- V4Cr (R-3m, no. 166): DFT (r2SCAN) lattice constant a 4.152 Å, lattice constant c 12.87 Å, density 6.635 g/cm³, mean distance to the nearest neighbour 2.512 Å, shortest distance between two atoms 2.500 Å
- Rb2MnSe2 (Ibam, no. 72): hybrid DFT (HSE06) (remark: not the ground state) lattice constant a 7.369 Å, lattice constant b 13.80 Å, lattice constant c 6.702 Å; vs experiment: a = 7.352, b = 13.711, c = 6.574 Å (diffraction, on the paper's own axes)
- Ti2Rh (I4/mmm, no. 139), niobium-on-titanium substitution, 2.78% Nb-doped: DFT (r2SCAN) lattice constant a 3.050 Å, lattice constant c 9.828 Å, mean distance from the doped site to its 14 nearest neighbours 2.907 Å, change in volume per atom 0.262 %
- Pd7SnSb2 (I4/mmm, no. 139): DFT (r2SCAN) lattice constant a 4.026 Å, lattice constant c 22.13 Å
- Ni2Ge3O8 (C2/m): hybrid DFT (HSE06) lattice constant a 9.636 Å, lattice constant b 5.693 Å, lattice constant c 4.887 Å, density 5.795 g/cm³, mean distance to the nearest neighbour 1.883 Å, β of the conventional cell 98.03 °
- Y4Ag (I4/m, no. 87), lead-on-silver substitution, sublattice concentration 1/5: DFT (r2SCAN) lattice constant a 8.974 Å, lattice constant c 3.714 Å, mean distance from the doped site to its 8 nearest neighbours 3.228 Å, change in volume per atom 1.393 %
- BaTiO3 (C222_1, no. 20), strontium-on-barium substitution (site 1 of 2), sublattice concentration 1/6: DFT (r2SCAN) lattice constant a 5.736 Å, lattice constant b 9.878 Å, lattice constant c 13.94 Å, mean distance from the doped site to its 12 nearest neighbours 2.851 Å, change in volume per atom -1.177 %
- Ti2VAu (P4/mmm, no. 123): DFT (r2SCAN) lattice constant a 3.160 Å, lattice constant c 6.332 Å
- Na2AgPbCl6 (R3, no. 146): DFT (r2SCAN) lattice constant a 6.932 Å, lattice constant c 18.85 Å
- RaZnPF (P4/nmm, no. 129), barium-on-radium substitution, 25% Ba-doped: hybrid DFT (HSE06) lattice constant a 4.201 Å, lattice constant c 9.722 Å, mean distance from the doped site to its 4 nearest neighbours 2.623 Å, change in volume per atom -1.331 %
- Hf4Zr3Ti (Pmn21), Y substituting for Zr (site 1 of 2), 1 in 12: DFT (r2SCAN) lattice constant a 10.10 Å, lattice constant b 6.396 Å, lattice constant c 5.543 Å, mean distance from the doped site to its 12 nearest neighbours 3.212 Å, change in volume per atom 0.920 %
- TaS2 (R-3m, no. 166), scandium-on-tantalum substitution, 8.33% Sc-doped: r2SCAN+D3(BJ) lattice constant a 3.393 Å, lattice constant c 18.09 Å, mean distance from the doped site to its 6 nearest neighbours 2.521 Å, change in volume per atom 1.680 %
- ordered CuGaS1.5Te0.5 (C2, no. 5), phosphorus-on-sulfur substitution (site 1 of 2), sublattice concentration 1/12: DFT (r2SCAN) lattice constant a 12.22 Å, lattice constant b 5.458 Å, lattice constant c 5.500 Å, mean distance from the doped site to its 4 nearest neighbours 2.268 Å, change in volume per atom 0.049 %
- Ba3Ti2PbO9 (P-3m1, no. 164), nitrogen-on-oxygen substitution (next to 2 Ti), sublattice concentration 1/18: DFT (PBEsol) lattice constant a 5.753 Å, lattice constant c 7.077 Å, mean distance from the doped site to its 2 nearest neighbours 2.030 Å, change in volume per atom 0.656 %
- LiOsCl6 (C2/m): r2SCAN+rVV10 lattice constant a 6.153 Å, lattice constant b 10.47 Å, lattice constant c 6.068 Å
- Ag3Cu2 (R-3m, no. 166): DFT (r2SCAN) lattice constant a 2.811 Å, lattice constant c 33.15 Å, density 9.901 g/cm³, mean distance to the nearest neighbour 2.630 Å, shortest distance between two atoms 2.470 Å